Computed values

CuF2 (space group Pbca) by r²SCAN+rVV10 → largest on-site spin moment 0.744 μB; vs observed: CuF2 (monoclinic distorted rutile, P21/c): ordered moment 0.75 μB (for Cu, neutron powder diffraction)
NbWS4 (space group Cm) by rev-vdW-DF2 → electronic DOS in a window of about ±0.2 eV centered on the Fermi energy 0.453 states/eV per atom
TiN by DFT (PBE) → mean atomic volume 10 Å³/atom; vs observed: volume 9.51 Å³/atom (diffraction)
Mg3Zn2O5 (space group R-3m), at 8 GPa by DFT (PBE) → length of lattice vector a 2.983 angstrom, cell length c 36.55 angstrom, mass per unit volume 5.017 g/cm³, mean NN distance 2.102 angstrom, minimum first-shell coordination distance d<sub>min</sub> of O 2.083 angstrom, distance from O to its farthest first-shell neighbor 2.137 angstrom